Crystal, Symmetry, Case, Method, Remark, Result, experiment
matlockite-type BaFI, -, -2.25% axial strain in the [110] direction, DFT-PBE, -, "hole effective mass m_h* harmonically averaged over directions 1.025 m_0; strain-induced change in total energy 1.131 meV atom⁻¹; σ (uniaxial, tension positive) -0.497 GPa", -
Zn5Se2Te3, I-4m2, -, RPBE, -, hole effective mass m_h* harmonically averaged over directions 0.205 m_0, -
MgCdZn2S4, Amm2, +3.6% biaxial (010) strain at constant perpendicular cell length, DFT-PBEsol, -, hole effective mass m_h* harmonically averaged over directions 0.400 m_0; strain-induced change in total energy 24.53 meV atom⁻¹; mean in-plane stress σ_∥ (positive = tensile) 4.947 GPa, -
Ca2ZrPbO6, Fm-3m, -, DFT-PBEsol, doubtful, hole effective mass m_h* harmonically averaged over directions 1.276 m_0, -
Cd5ZnS5Se, P2, -, DFT-PBEsol, -, hole effective mass m_h* harmonically averaged over directions 0.294 m_0, -
NaBiSn2O6, P4mm, at 3 GPa, DFT (r2SCAN), -, hole effective mass m_h* harmonically averaged over directions 1.839 m_0, -
MoW3S6Se2, Cm, "under uniaxial strain of +1.6% in the [001] direction, other dimensions fixed", DFT (r2SCAN), -, hole effective mass m_h* harmonically averaged over directions 0.653 m_0, -
cubic cesium lead tribromide, Pm-3m, +0.8% axial strain in the [111] direction, GLLB-SC, -, hole effective mass m_h* harmonically averaged over directions 0.202 m_0, "unstrained CsPbBr3 (Pnma): hole mass 0.24 m_e (single crystal, angle-resolved photoelectron spectroscopy)"
KNaH2Te2, Pm, -, DFT-PBE, -, hole effective mass m_h* harmonically averaged over directions 0.643 m_0, -
cesium thallium trichloride, Fm-3m, +2% axial strain in the [111] direction, DFT-PBE, -, "hole effective mass m_h* harmonically averaged over directions 0.651 m_0; strain-induced change in total energy 0.205 meV atom⁻¹; σ (uniaxial, tension positive) 0.066 GPa", -
hafnium orthosilicate, R-3m, -, DFT (LDA), doubtful, hole effective mass m_h* harmonically averaged over directions 1.859 m_0, -
Cs2ZrBrI5, I4mm, -, r2SCAN+D3(BJ)-ATM, doubtful, hole effective mass m_h* harmonically averaged over directions 0.803 m_0, -
Ca4CBr4, I4/mmm, in the unit cell of Ca4CCl4, DFT-PBEsol, doubtful, hole effective mass m_h* harmonically averaged over directions 0.313 m_0, -
ScBi2AlO6, R3, -, DFT-PBE, -, hole effective mass m_h* harmonically averaged over directions 2.739 m_0, -
HfSnS4, P3m1, -, GLLB-SC, doubtful, hole effective mass m_h* harmonically averaged over directions 1.040 m_0, -
Sr3Hf2SnO9, P4/mmm, at 5 GPa, LAK, -, hole effective mass m_h* harmonically averaged over directions 1.325 m_0, -
SnWO5, Pmn2_1, -, DFT-PBE, -, hole effective mass m_h* harmonically averaged over directions 2.595 m_0, -
Sn2SSe, Pmn2_1, (010) in-plane biaxial strain of +1.5%, rev-vdW-DF2, -, hole effective mass m_h* harmonically averaged over directions 0.307 m_0; strain-induced change in total energy 2.735 meV atom⁻¹; mean in-plane stress σ_∥ (positive = tensile) 1.125 GPa, -
Pb3ZrTi2O9, Pmm2, -1% biaxial strain in the (001) plane, DFT (r2SCAN), doubtful, hole effective mass m_h* harmonically averaged over directions 0.540 m_0, -
Rb3CsCl3I, Pm-3m, +1% axial strain in the [110] direction, DFT (LDA), -, "hole effective mass m_h* harmonically averaged over directions 1.062 m_0; strain-induced change in total energy 0.162 meV atom⁻¹; σ (uniaxial, tension positive) 0.142 GPa", -
HfSn3S2Se6, P3m1, -, GLLB-SC, -, hole effective mass m_h* harmonically averaged over directions 1.409 m_0, -
inverse spinel magnesium gallate, Imma, -1.6% axial strain in the [010] direction, DFT (r2SCAN), doubtful, hole effective mass m_h* harmonically averaged over directions 0.979 m_0, -
hydrogen sulphide, P4_2nm, -, rev-vdW-DF2, doubtful, hole effective mass m_h* harmonically averaged over directions 1.230 m_0, -
rubidium hexafluoroantimonate, R-3, +2.4% biaxial (10-10) strain at constant perpendicular cell length, DFT-PBEsol, doubtful, hole effective mass m_h* harmonically averaged over directions 9.033 m_0, -
GaAlO3, R3m, -, WC, -, hole effective mass m_h* harmonically averaged over directions 0.771 m_0, -
GaSBr, Pmmn, -, rev-vdW-DF2, doubtful, hole effective mass m_h* harmonically averaged over directions 0.683 m_0, -
BaSrZr2O6, P4/mmm, +3% biaxial (001) strain at constant perpendicular cell length, DFT (r2SCAN), doubtful, hole effective mass m_h* harmonically averaged over directions 1.353 m_0, -
Li2TaNbO6, P4/m, under 20 GPa pressure, DFT-PBE, doubtful, hole effective mass m_h* harmonically averaged over directions 0.686 m_0, -
cesium lead triiodide, P4/mbm, in the unit cell of CsSnI3, LAK, -, hole effective mass m_h* harmonically averaged over directions 0.217 m_0, -
Na3BiSe3, P213, -, DFT-PBE, -, hole effective mass m_h* harmonically averaged over directions 1.653 m_0, -
Cs2CuAsBr6, Fm-3m, -, DFT-PBE, doubtful: the gap is so narrow that the bands may be inverted, hole effective mass m_h* harmonically averaged over directions 0.398 m_0, -
SnGeSe2, -, "sheet, +3.6% biaxial strain in its plane", DFT (LDA), -, hole effective mass m_h* harmonically averaged over directions 0.324 m_0; strain-induced change in total energy 18.73 meV atom⁻¹; mean in-plane 2D stress (positive = tensile) 3.569 N/m, -